Computed values

r2SCAN gives Ba₂ZnV₂O₈ (P2₁/c) a formation energy of -2.8 eV per atom.
HSE06+D3 predicts that KEuSiS₄ (P2₁) has a calculated band gap of 1.1 eV. In experiments on it, the band gap is 1.72 eV.
vdW-DF2 gives szomolnokite (FeSO4·H2O) (C2/c) an isotropic shear modulus of 23.2 GPa, an isotropic Young's modulus of 60.1 GPa, an isotropic Poisson's ratio of 0.292, an elastic constant C11 of 107 GPa, an elastic constant C12 of 53.4 GPa and an elastic constant C13 of 29.4 GPa.
r2SCAN gives BaMgF4 (Cmc21) a cohesive energy of 5.23 eV per atom.
PBE0 predicts that alpha-WCl₆ has a calculated least direct gap of 3.75 eV.
LAK gives CuP₂ (P2₁/c) a formation energy of -0.2 eV per atom. Experimentally, it has a formation enthalpy of -29 kcal/mol (298 K).
r2SCAN gives YNiSb (F-43m) a lattice constant a of 6.330 Å. As measured, it has a = 6.312 Å (diffraction).
B3LYP predicts that Ba₂ZrS₄ (I4/mmm) (using the r2SCAN-rVV10 relaxed structure) has a calculated least direct gap of 1.96 eV.